rock-salt NaBr
functional: GW (G0W0@PBE)
calculated smallest direct gap: 6.621 eV
observed: band gap 7.5 eV (rock-salt, approximate)

Al4TeSe2S (space group P3m1)
functional: PBEsol+D3
calculated smallest direct gap: 1.246 eV

monoclinic hafnium zirconium oxide (HfZrO<sub>4</sub>) (space group P2<sub>1</sub>/m), +1% uniaxial deformation along [100]
functional: DFT-PBEsol
calculated smallest direct gap: 4.335 eV

monoclinic yttrium gallium aluminum nitride (YGaAl<sub>4</sub>N<sub>6</sub>) (space group Cm), biaxially strained by +3% in the (100) plane
functional: HSE06@PBE
calculated smallest direct gap: 3.765 eV

GaAlNP (space group P3m1), +2% biaxial strain in the (0001) plane, other dimensions held
functional: DFT-HSE06
calculated smallest direct gap: 0.165 eV

rhombohedral ZnGeN<sub>2</sub> (space group R3m), biaxially strained by -1.6% in the (0001) plane
functional: PBEsol0
calculated smallest direct gap: 1.327 eV
observed: unstrained ZnGeN2 (beta-NaFeO2-type orthorhombic, Pna21): band gap 3.4 eV (powder, UV-vis diffuse reflectance)

orthorhombic palladium niobium telluride (Pd<sub>3</sub>Nb<sub>2</sub>Te<sub>8</sub>) (space group Pbam)
functional: r²SCANh
calculated smallest direct gap: 0.786 eV

cesium silver indium chloride double perovskite
functional: RPBE
calculated smallest direct gap: 1.011 eV

tetragonal Na<sub>2</sub>CaOF<sub>2</sub> (space group P4/mmm)
functional: rSCAN
calculated smallest direct gap: 2.505 eV

monoclinic lanthanum lutetium tantalum oxide (LaLuTa<sub>2</sub>O<sub>8</sub>) (space group C2), biaxially strained by +1% in the (001) plane
functional: HSE06@PBE
calculated smallest direct gap: 6.033 eV

TiO2 (space group P3121), on the lattice of GeO2
functional: rSCAN
calculated smallest direct gap: 4.088 eV
observed: unstrained TiO2 (anatase, I41/amd): smallest direct gap 3.5 eV

monoclinic indium aluminum arsenide (In<sub>3</sub>AlAs<sub>4</sub>) (space group Cm), under +2.25% shear between [001] and [010]
functional: PBE0
calculated smallest direct gap: 1.554 eV

cubic perovskite CsMgF<sub>3</sub>, [111] axis strained by +3%, remaining dimensions unchanged
functional: WC
calculated smallest direct gap: 6.642 eV

aluminum telluride (AlTe), 2D sheet
functional: HSE06@PBE
calculated smallest direct gap: 2.472 eV

trigonal In<sub>4</sub>Ga<sub>4</sub>SSe<sub>7</sub> (space group P3m1), pressurized to 2 GPa
functional: PBE+D3(BJ)
calculated smallest direct gap: 0.522 eV

Sn3Si5 (space group Cmm2)
functional: DFT-HSE06
calculated smallest direct gap: 0.340 eV

2H-AlP, at the lattice parameters of GaP
functional: GW (G0W0@PBE)
calculated smallest direct gap: 3.328 eV
observed: unstrained AlP (zincblende, F-43m): smallest direct gap 3.63 eV (at zone centre, extrapolated to 0 K)

trigonal indium gallium aluminum arsenide (InGaAlAs<sub>3</sub>) (space group P3m1)
functional: revPBE+D3(BJ)
calculated smallest direct gap: 0.296 eV

MgCdZn2S4 (space group P3m1), +1.5% biaxial strain in the (0001) plane, other dimensions held
functional: HSE06+D3(BJ)
calculated smallest direct gap: 2.744 eV

rhombohedral GaF<sub>3</sub>
functional: DFT-PBEsol
calculated smallest direct gap: 4.992 eV
observed: band gap 9.6 eV (rhombohedral)

In2AlP3 (space group P3m1), -0.8% uniaxial strain along [0001]
functional: WC
calculated smallest direct gap: 1.005 eV

orthorhombic tungsten molybdenum sulfide (W<sub>3</sub>MoS<sub>8</sub>) (space group Imm2), -3% uniaxial deformation along [100]
functional: GFN1-xTB (tight binding)
calculated smallest direct gap: 1.736 eV
observed: Mo0.25W0.75S2 (alloy, P63/mmc): band gap 2.27 eV (1 layer, 300 K, scanning tunnelling spectroscopy)

hexagonal GeSb<sub>4</sub>Te<sub>7</sub>, biaxially strained by -1% in the (0001) plane
functional: HSE06@PBE
remark: doubtful: the step to a band edge, which was taken from another method's bands, may not hold here
calculated smallest direct gap: 0.280 eV

LiLa4AuO8 (space group Cmmm), +4.5% uniaxial strain along [001]
functional: DFT-PBEsol
calculated smallest direct gap: 1.704 eV

tetragonal tungsten molybdenum oxide (WMoO<sub>6</sub>) (space group P4cc)
functional: PBE0@PBE
calculated smallest direct gap: 3.087 eV

tetragonal HfGeO<sub>4</sub> (space group P-4m2), at the lattice parameters of HfTiO<sub>4</sub>
functional: DFT-PBE
calculated smallest direct gap: 0.834 eV

trigonal Zn<sub>3</sub>S<sub>2</sub>Se (space group P3m1), +3.6% biaxial (0001) strain at constant perpendicular cell length
functional: HSE06@PBE
calculated smallest direct gap: 2.326 eV

SiPS<sub>3</sub>, 2D sheet
functional: HSE06@PBE
calculated smallest direct gap: 2.428 eV

orthorhombic GaB<sub>2</sub>As<sub>3</sub> (space group Imm2), biaxially strained by -0.5% in the (001) plane
functional: PW91
calculated smallest direct gap: 0.821 eV

SiO2 (space group Fd-3m), +2% biaxial strain in the (110) plane
functional: DFT-HSE06
calculated smallest direct gap: 6.889 eV
observed: unstrained SiO2 (P42/mnm): optical gap 8.75 eV (single crystal, 290 K, optical absorption threshold)

double perovskite Sr<sub>2</sub>AlSbO<sub>6</sub>
functional: DFT-PBE
calculated smallest direct gap: 1.851 eV

orthorhombic palladium niobium sulfide (Pd<sub>3</sub>Nb<sub>2</sub>S<sub>8</sub>) (space group Pbam), at the lattice parameters of Pd<sub>3</sub>Nb<sub>2</sub>Se<sub>8</sub>
functional: r²SCANh
remark: doubtful: a control may not isolate what it is meant to, or may not be quite as described
calculated smallest direct gap: 1.714 eV